First-principles data

calcium chloride in Fm$\bar{3}$m, +3.38% shear deformation between [110] and [001] by SCAN -> computed band gap 5.37 eV; vs measured: unstrained CaCl2 (Pnnm): band gap = 10.5 eV (single crystal, XPS and quantum yield)
AgCoAsCl in R3m by MACE-MPA-0 (machine-learned potential) -> volume 18.3 Å³ per atom
ordered ZnSe$_{0.5}$Te$_{0.5}$ in P3m1 by DFT (PBE) -> bulk modulus 48 GPa
tin dioxide, sheet, uniaxially strained in-plane by +2%, normal to a shortest lattice vector, remaining dimensions unchanged by DFT (PBEsol) (remark: doubtful) -> hole mass (harmonic mean over directions) 3.536 m_e
ordered Li$_{0.5}$K$_{0.5}$Br in P4/mmm by HSE06@PBE -> computed band gap 3.96 eV
wurtzite gallium antimonide by BLYP (remark: doubtful) -> shear modulus (Hill average) 24.71 GPa, Young's modulus (Hill average) 60.08 GPa, elastic constant C11 70.03 GPa, elastic constant C12 20.30 GPa, elastic constant C13 13.42 GPa, elastic constant C33 83.22 GPa; vs measured: GaSb (F-43m): Young's modulus = 85 GPa (polycrystal, 298 K); GaSb (zincblende, F-43m): shear modulus = 35.4 GPa (isotropic polycrystal average)
ordered W$_{0.5}$Mo$_{0.5}$Te$_{2}$, sheet by HSE06@PBE -> computed band gap 1.55 eV
VSnSe$_{4}$ in P3m1, -3% equibiaxial strain in (0001) by r2SCAN+rVV10 -> computed band gap 0.00 eV
PbSiGe2 in P3m1, at 4.5 GPa by DFT (PBEsol) -> volume 25.1 Å³ per atom
FeGa$_{2}$Te$_{4}$ in P$\bar{4}$2m, at a pressure of 3 GPa by DFT (PBE) -> change in volume -7.808 %
MoWO6 in P4mm by SevenNet-0 (machine-learned potential) -> volume 14.5 Å³ per atom
selenium in Pmma by PBE+D3(BJ) (remark: doubtful: it relaxed to a cell whose proportions differ from the given one's by over 8%) -> volume 21.9 Å³ per atom; vs measured: Se (P21/c): volume = 30.13 Å³/atom (diffraction)
Na$_{2}$F in P$\bar{3}$m1 by DFT (PBEsol) -> density 1.846 g/cm³, mean distance to the nearest neighbour 2.372 Å, lattice constant a 3.387 Å, lattice constant c 5.885 Å, mean distance from the Na site to its 3 nearest neighbours 2.372 Å
diamond-cubic Ge in Fd-3m by DFT (LDA) -> Poisson's ratio (Hill average) 0.198, Vickers hardness (empirical estimate) 8.308 GPa, longitudinal speed of sound in a polycrystal 5.144 km/s, transverse speed of sound in a polycrystal 3.157 km/s, elastic Debye temperature 371.1 K; vs measured: Poisson's ratio = 0.279, microindentation hardness = 800 kgf/mm² (single crystal), longitudinal speed of sound = 5.18 km/s (293 K), transverse speed of sound = 3.1 km/s (293 K), Debye temperature = 370 K (diamond)
Cd$_{3}$MgCu$_{2}$O$_{6}$ in P31m by DFT (LDA) -> computed band gap 0.00 eV
TaNbVN$_{3}$ in P3m1 by DFT (LDA) -> density of states within about 0.2 eV of the Fermi level 0.127 states/eV per atom
Hf3Co3Ge2Si in P-6 by SevenNet-l3i5 (machine-learned potential) -> elastic constant C44 75.09 GPa, Poisson's ratio (Hill average) 0.344, longitudinal speed of sound in a polycrystal 4.707 km/s, transverse speed of sound in a polycrystal 2.292 km/s, elastic Debye temperature 311.2 K
copper(I) telluride in Fm$\bar{3}$m, at a pressure of 3 GPa by DFT (PBE) (remark: without LO-TO splitting) -> highest zone-center phonon 123 cm⁻¹
GeSiCSn in Pmn2$_{1}$ by r2SCAN+rVV10 -> computed smallest direct gap 0.417 eV
TlInP$_{2}$ in P4/mmm by DFT (LDA) -> density of states within about 0.2 eV of the Fermi level 0.368 states/eV per atom, mean Fermi velocity 8.620 10⁵ m/s
MgZn$_{5}$O$_{6}$ in P3m1, uniaxial strain ε = -1% along [1$\bar{1}$00] by DFT (r2SCAN) -> mean transverse strain 0.376 %
ordered AlP$_{0.5}$As$_{0.5}$ in R3m, (0001)-plane biaxial strain: +2%, cell clamped out of plane by PBE+D3(BJ) -> computed smallest direct gap 1.962 eV
Ga$_{2}$NP in P3m1 by DFT (PBE) -> volume 16.1 Å³ per atom
In₃TeSeS in Cm, monoclinic, at 1.5 GPa by r2SCAN+D3(BJ) -> electron effective mass 0.15 electron masses
NaZn2BO3F2 in R-3c, at 5 GPa by SevenNet-0 (machine-learned potential) -> volume 11.9 Å³ per atom
Sr2SnMnO6 in P4/mmm by DFT (PBE) (remark: not the ground state) -> largest spin moment on one atom 2.699 μB
Ta$_{3}$AlC$_{2}$ in P6$_{3}$/mmc, -0.75% equibiaxial strain in (0001) by DFT (PBE) -> strain normal to the (0001) plane 0.485 %
BiScSeTe$_{2}$, sheet, uniaxial strain of +4.8% parallel to the shortest primitive vector by DFT (PBEsol) -> transverse strain in the plane -1.045 %
MnFe$_{2}$Sn in P4/mmm by DFT (LDA) -> magnetic moment 0.29 μB per atom; vs measured: MnFe2Sn (P63/mmc): saturation moment per atom = 1.468 μB (polycrystal, 10 K)
Sr3CdF8 in Pm-3m by DFT (PBEsol) (remark: doubtful: it includes the strain energy of another functional's geometry) -> formation energy -3.49 eV per atom
CuPt-ordered Ga$_{0.5}$Al$_{0.5}$As by DFT (PBEsol) (remark: without LO-TO splitting) -> highest zone-center phonon 358 cm⁻¹
RhCo$_{4}$Ni$_{2}$ in R3m, +1.5% equibiaxial strain in (0001) by PET-OMat-S (machine-learned potential) -> volume 11.7 Å³ per atom